## LiBaBi (Pnma)
r2SCAN results
volume: 32.6 Å³ per atom

## Rb3Sb2Br9 (P-3m1)
PBE results
volume: 39.2 Å³ per atom
measured: volume 37.89 Å³/atom (diffraction)

## Hf3TeSe5 (P31m)
r2SCAN+rVV10 results
volume: 26.4 Å³ per atom

## barium hexafluorosilicate (BaSiF6) (R-3m)
PBE results
volume: 13.7 Å³ per atom
measured: volume 13.08 Å³/atom (diffraction)

## CsRb2TlSe2 (Pmn21)
r2SCAN+rVV10 results
volume: 36.5 Å³ per atom

## MgGaAlO4 (Imma)
r2SCAN results
volume: 9.6 Å³ per atom

## KMoSe2 (Cmmm)
r2SCAN results
volume: 27.1 Å³ per atom

## rubidium manganese bromide (RbMnBr3) (Pm-3m)
r2SCAN+U+rVV10 results
volume: 30.3 Å³ per atom
measured: RbMnBr3 (P63/mmc): volume 31.55 Å³/atom (diffraction)

## Ca4TeSeS2 (R-3m)
r2SCAN results
volume: 26.0 Å³ per atom

## HSi2O3Cl (P3)
r2SCAN+rVV10 results
volume: 17.8 Å³ per atom

## Ca2YN2 (Pmmn)
r2SCAN results
volume: 19.9 Å³ per atom

## BaGaSn (I4_1md)
r2SCAN results
volume: 31.7 Å³ per atom

## Al2PbAs2S (R3m)
r2SCAN results
volume: 24.3 Å³ per atom

## Sr2LuTaO6 (R-3)
HSE06 results
volume: 13.8 Å³ per atom

## LaRh2As2 (I4/mmm)
r2SCAN results
volume: 19.1 Å³ per atom

## Lu3YTeSe5 (Cm)
optB86b-vdW results
volume: 25.4 Å³ per atom